Simulation summary

crystal & symmetry & case & method & remark & highest optical phonon frequency at Γ [cm-1] & expt. \\
\hline
monoclinic AgBrCl & P2$_{1}$/m & - & GFN1-xTB (tight binding) & doubtful: it relaxed to a cell whose proportions differ from the given one's by over 8%; without LO-TO splitting & 209 & - \\
Cd4HgSe2Te3 & Imm2 & - & PBEsol & without LO-TO splitting & 174 & - \\
BaCuZnGa & R3m & - & PBEsol & without LO-TO splitting & 211 & - \\
triclinic Mo$_{3}$WO$_{12}$ & P1 & - & PET-MAD-S 1.6 (machine-learned potential) & without LO-TO splitting & 997 & - \\
MnCo2Sn3 & Cmmm & - & SevenNet-l3i5 (machine-learned potential) & without LO-TO splitting & 212 & - \\
monoclinic Mg$_{3}$Zn$_{3}$S$_{2}$Se$_{4}$ & Cm & - & PBEsol & without LO-TO splitting & 345 & - \\
L12 ZrPt3 & Pm-3m & -1.5% biaxial strain in the (001) plane & MACE-MPA-0 (machine-learned potential) & without LO-TO splitting & 196 & - \\
monoclinic TaIn$_{2}$F$_{8}$ & C2/m & - & r2SCAN+rVV10 & without LO-TO splitting & 716 & - \\
trigonal SnPtS$_{2}$Te$_{2}$ & P3m1 & - & r2SCAN+rVV10 & doubtful: it relaxed to a cell whose proportions differ from the given one's by over 8%; without LO-TO splitting & 306 & - \\
hawleyite (CdS) & - & +4.5% shear, axes [110] and [001] & PBEsol & without LO-TO splitting & 233 & CdS (F-43m): highest zone-centre phonon 246 cm⁻¹ (film, 4.1 nm, 100 K, in situ resonant Raman) \\
tetragonal PdAl$_{2}$Se$_{4}$ & P$\bar{4}$2m & - & PET-OMAD-S (machine-learned potential) & without LO-TO splitting & 386 & - \\
tetragonal BaFe$_{2}$C$_{2}$ & I4/mmm & +1.5% (001) biaxial strain & r2SCAN & without LO-TO splitting & 591 & - \\
rhombohedral Ga$_{5}$PAsSb$_{3}$ & R3m & - & PBEsol & without LO-TO splitting & 338 & - \\
rhombohedral CdZn$_{4}$Se$_{2}$Te$_{3}$ & R3m & uniaxially strained by +1% along [1$\bar{1}$00] & PET-OMat-S (machine-learned potential) & without LO-TO splitting & 211 & - \\
orthorhombic Cd$_{2}$ZnSe$_{3}$ & Imm2 & - & PET-OMat-S (machine-learned potential) & without LO-TO splitting & 197 & - \\
inverse perovskite Sr$_{3}$PbO & - & - & HSE06 & without LO-TO splitting & 236 & - \\
monoclinic RbPBr$_{6}$ & C2/m & - & LDA & doubtful: it relaxed to a cell whose proportions differ from the given one's by over 8%; without LO-TO splitting & 342 & - \\
tetragonal Nb$_{2}$VRh & P4/mmm & +1.5% (001) biaxial strain & PET-OMAD-S (machine-learned potential) & without LO-TO splitting & 266 & - \\
β-As$_{2}$Te$_{3}$ & - & uniaxially strained by -1.5% along [0001] & LDA & without LO-TO splitting & 198 & unstrained As2Te3 (R-3m): highest zone-centre phonon 198.3 cm⁻¹ (powder, 295 K, Raman scattering) \\
hexagonal Mg$_{6}$SeS$_{5}$ & P$\bar{6}$2m & - & PBEsol & without LO-TO splitting & 404 & - \\
hexagonal CaCdAsH & P6$_{3}$mc & uniaxially strained by +1.5% along [11$\bar{2}$0] & PBEsol & without LO-TO splitting & 1329 & - \\
cubic Mn$_{2}$CoSn & F$\bar{4}$3m & uniaxially strained by +2.4% along [111] & HSE06 & without LO-TO splitting & 238 & - \\
monoclinic ZnSbS$_{3}$ & C2/m & - & HSE06+D3(BJ) & doubtful: it relaxed to a cell whose proportions differ from the given one's by over 8%; without LO-TO splitting & 374 & - \\
tetragonal MgHfPd & P4/nmm & - & HSE06 & without LO-TO splitting & 284 & - \\